First-principles data

At the DFT (PBEsol) level, ordered Ru₂Si₀.₅Ge₀.₅ (No. 187) shows a magnetic moment per atom of 0.20 Bohr magnetons per atom.
At the DFT (r2SCAN) level, LaYRu₆Sn₄ (No. 191) shows a magnetic moment per atom of 0.26 Bohr magnetons per atom.
According to DFT (PBEsol), FeNiF₄ (No. 65) has a magnetic moment per atom of 1.00 Bohr magnetons per atom.
At the hybrid DFT (HSE06) level, NbZrVN₃ (No. 42) shows a magnetic moment per atom of 0.00 Bohr magnetons per atom.
At the r2SCAN+rVV10 level, MnFe₂Co₄Ni₅ (No. 47) (+3.6% uniaxial strain along [001]) shows a magnetic moment per atom of 1.62 Bohr magnetons per atom.
At the DFT (r2SCAN) level, β-Mn₂V₂O₇ (No. 12) (+2% biaxial strain in the (100) plane) shows a magnetic moment per atom of 0.91 Bohr magnetons per atom.
At the DFT (LDA) level, La₂MnCoSi₂ (No. 115) shows a magnetic moment per atom of 0.00 Bohr magnetons per atom.
At the DFT (r2SCAN) level, Co₂NiCu (No. 25) (-3.6% biaxial strain in the (001) plane) shows a magnetic moment per atom of 1.06 Bohr magnetons per atom.
According to DFT (PBEsol), cubic SrCoO₃ (-1% biaxial strain in the (111) plane) has a magnetic moment per atom of 0.49 Bohr magnetons per atom. In experiments on unstrained SrCoO3 (cubic perovskite, Pm-3m), the saturation moment per atom is 0.5 μB.
At the DFT (PBE) level, RhCo₂ (No. 187) shows a magnetic moment per atom of 1.37 Bohr magnetons per atom.
At the DFT (r2SCAN) level, Mn₂Ir₄HgGe (No. 166) (+1.5% biaxial strain in the (0001) plane) shows a magnetic moment per atom of 1.06 Bohr magnetons per atom.
At the DFT (PBE) level, LiCo3Fe3Ge4 (R3m) (+1% biaxial strain in the (11-20) plane, other dimensions held) shows a magnetic moment per atom of 0.54 Bohr magnetons per atom.
According to revPBE, MnRuAs (No. 189) (at 6 GPa) has a magnetic moment per atom of 1.29 Bohr magnetons per atom. When MnRuAs (Fe2P type, P-62m) at ambient pressure is measured, the saturation moment per atom is 1.3 μB.
At the DFT (LDA) level, MnNiSSe (Pmc21) (-1% uniaxial strain along [100]) shows a magnetic moment per atom of 0.76 Bohr magnetons per atom.
According to DFT (PBE), CoAs (Pnma) (+3% biaxial strain in the (001) plane, other dimensions held) has a magnetic moment per atom of 0.13 Bohr magnetons per atom.
At the DFT (PBEsol) level, Cr₂OSBr₂ (No. 25) shows a magnetic moment per atom of 1.00 Bohr magnetons per atom.
According to DFT (PBEsol), TaVS₈ (No. 89) (on the lattice of TaNbS8) (remark: doubtful) has a magnetic moment per atom of 0.02 Bohr magnetons per atom.
At the PBE+D3(BJ) level, Ti₂ReMoS₈ (No. 156) (+2.25% shear strain between [11-20] and [1-100]) shows a magnetic moment per atom of 0.03 Bohr magnetons per atom.
According to optB86b-vdW+U, VSe (No. 63) (+2.25% shear strain between [010] and [001]) has a magnetic moment per atom of 0.00 Bohr magnetons per atom.
According to MS2, Fe₂Co₃Ni₃ (No. 99) has a magnetic moment per atom of 1.59 Bohr magnetons per atom.
At the DFT (r2SCAN) level, BaFe₇O₉ (No. 25) shows a magnetic moment per atom of 0.23 Bohr magnetons per atom.
At the DFT (PBE) level, MnCoNi6 (P4/mmm) (+2% uniaxial strain along [001]) shows a magnetic moment per atom of 1.12 Bohr magnetons per atom.
According to DFT (r2SCAN), CoAg (R-3m) has a magnetic moment per atom of 0.92 Bohr magnetons per atom.
According to DFT (PBEsol), rutile VO2 (P42/mnm) (-1.2% uniaxial strain along [001]) has a magnetic moment per atom of 0.33 Bohr magnetons per atom.
According to DFT (LDA), MnS (R-3m) (-2.4% biaxial strain in the (0001) plane) has a magnetic moment per atom of 0.00 Bohr magnetons per atom.
According to MS2, Pr₂O₃ (No. 164) (-0.5% uniaxial strain along [0001]) has a magnetic moment per atom of 0.80 Bohr magnetons per atom.
According to HSE06+D3(BJ), VOCl (No. 59) (+2.25% biaxial strain in the (001) plane, other dimensions held) has a magnetic moment per atom of 0.67 Bohr magnetons per atom.
At the DFT (PBE) level, Fe₃PtNi₄ (No. 166) shows a magnetic moment per atom of 1.34 Bohr magnetons per atom.
According to DFT (LDA), EuCuP (No. 194) has a magnetic moment per atom of 2.32 Bohr magnetons per atom.
At the vdW-DF-cx level, MoReSe₄ (No. 187) shows a magnetic moment per atom of 0.09 Bohr magnetons per atom.
According to optB88-vdW, Cu2ZnCl6 (C2/m) has a magnetic moment per atom of 0.22 Bohr magnetons per atom.
At the DFT (LDA) level, CrPbO₄ (No. 65) (+1% biaxial strain in the (001) plane) shows a magnetic moment per atom of 0.32 Bohr magnetons per atom.